DFT results

Formula  Symmetry  Case  experiment  Theory  Remark  Result
trigonal magnesium germanium nitride (MgGeN₂)  P3m1  gallium replacing germanium (Ga_Ge), ε_biaxial = +1.6%, strain plane (0001) in the ordered-cell basis, Ga doping level 25%  MgGeN2 (Pna21): band gap = 4.28 eV (film, optical transmittance)  mBJ  -  computed widest gap near the Fermi level 1.679 eV; computed gap between filled and empty levels 0.000 eV
TiAl  P-6m2  (11-20) surface, 7.2 Å film  -  LDA  doubtful: it includes the strain energy of another functional's geometry  surface energy 1.73 J/m2
tetragonal WSi2  I4/mmm  Ni substituting for Si, 1 in 18  -  rSCAN  -  density of states within about 0.4 eV of the Fermi level 0.313 states/eV per atom
2H-SiC  P63mc  (11-20) surface, 10.8 Å film, hydrogen-capped  -  PBE  -  ionization energy 5.04 eV
LiS  P63/mmc  -  -  PBE  -  density 1.962 g/cm³; mean distance to the nearest neighbour 2.377 Å; lattice constant a 3.986 Å; lattice constant c 9.592 Å; mean distance from S to its nearest neighbour 2.156 Å
tetragonal ordered Sc₀.₅In₀.₅N(110) surface  P4/mmm  thickness t = 11.4 Å  -  PBEsol  -  electron affinity 3.78 eV
HfZr2W3N6  P3  -  -  PBE  -  computed band gap 0.00 eV
Na3LiC2O6  Cm  -  -  PBE  -  density 2.240 g/cm³; mean distance to the nearest neighbour 1.624 Å; lattice constant a 9.388 Å; lattice constant b 5.141 Å; lattice constant c 6.100 Å; β of the conventional cell 99.41 °
monoclinic FeCoNi(100) surface  C2/m  thickness t = 17.8 Å  -  LDA  -  surface energy 2.48 J/m2
monoclinic RuNiGeSi(001) surface  P2₁  thickness t = 13.9 Å  -  PBEsol  -  mean distance to the nearest neighbour 2.363 Å; distance between the film's outermost nuclei 13.04 Å; shortest distance between two atoms 2.286 Å
monoclinic SnGeSiN₄  P2₁/m  gallium replacing tin (Ga_Sn), 1/4 substitution  -  r2SCAN  -  lattice constant a 8.051 Å; lattice constant b 3.086 Å; lattice constant c 8.145 Å; mean distance from the doped site to its 4 nearest neighbours 1.920 Å; change in volume per atom -1.909 %
C15 HfZn₂  -  neutral hafnium vacancy (V_Hf), supercell size: 24 atoms  -  r2SCAN  doubtful  density of states within about 0.4 eV of the Fermi level 0.654 states/eV per atom
wurtzite aluminium phosphide  P6₃mc  lead replacing aluminum (Pb_Al), 1/18 substitution  -  vdW-DF  doubtful  net spin moment of the cell 0.499 μB; largest spin moment on one atom 0.063 μB
monoclinic GeSi₃C₃Sn(010) surface  Cm  thickness t = 10.3 Å  -  PET-MAD-S 1.6 (machine-learned potential)  -  surface energy 1.94 J/m2
orthorhombic ordered Sn₀.₅Si₀.₂₅Ge₀.₂₅  Imm2  -  -  GFN1-xTB (tight binding)  -  volume 27.8 Å³/atom
orthorhombic HfZr₂TiO₈  C222  neutral oxygen vacancy (V_O) (next to 1 Ti and 2 Zr), supercell size: 36 atoms  -  PBE  -  computed widest gap near the Fermi level 2.496 eV; computed gap between filled and empty levels 0.461 eV
W3Te2Se4  -  sheet  -  HSE06+D3(BJ)-ATM  -  electron affinity 3.27 eV
In2BiP  P4mm  -  -  PBEsol  -  volume 25.5 Å³/atom
IrPtGeSi  Pmn21  (100) surface, 7.2 Å film  -  optB88-vdW  -  density of states within about 0.2 eV of the Fermi level 0.531 states/eV per atom
TaMoC2  Imm2  -  -  r2SCAN  -  density of states within about 0.2 eV of the Fermi level 0.569 states/eV per atom; mean Fermi velocity 3.405 10⁵ m/s
Cs2ZrF6  P-3m1  (10-10) surface, 21.4 Å film  -  HSE06@PBE  -  computed band gap 8.51 eV
B1 zirconium mononitride  -  fluorine replacing nitrogen (F_N), 1/16 substitution  -  SevenNet-l3i5 (machine-learned potential)  -  substitution energy -0.39 eV
rhombohedral silver indium telluride (AgInTe₂)  R3̄m  (112̄0) surface, thickness t = 8.4 Å  -  r2SCAN  doubtful: it includes the strain energy of another functional's geometry  surface energy 0.36 J/m2
orthorhombic RuNbO₄(100) surface  Cmmm  thickness t = 6.5 Å  -  PBE  -  computed band gap 0.00 eV
tetragonal RuNiSi₄(101) surface  P4/mmm  thickness t = 6.4 Å  -  PBE  -  work function 5.16 eV
α-cristobalite SiO2  P41212  -  SiO2 (P42/mnm): optical gap = 8.75 eV (single crystal, 290 K, optical absorption threshold)  HSE06  -  computed smallest direct gap 7.361 eV
MoCo2B4  Immm  (001) surface, 12.4 Å film  -  r2SCAN  -  work function 5.04 eV
orthorhombic Hf₃AlN  Cmcm  -  -  PBEsol  -  energy of formation -1.02 eV/atom
FeB-type titanium monosilicide(001) surface  -  thickness t = 10.0 Å  -  PET-MAD-S 1.6 (machine-learned potential)  -  surface energy 2.54 J/m2
tetragonal TiNiSi₂  P4/mmm  neutral nickel vacancy (V_Ni), supercell size: 32 atoms  -  r2SCAN  -  density of states within about 0.4 eV of the Fermi level 0.436 states/eV per atom
trigonal tungsten sulfoselenide (WSeS)  P3m1  tantalum replacing tungsten (Ta_W) (next to 6 S), 1/12 substitution  -  rev-vdW-DF2  doubtful: it includes the strain energy of another functional's geometry  substitution energy -1.06 eV
InSbSe₃  -  freestanding sheet  -  LAK  -  electron affinity 5.02 eV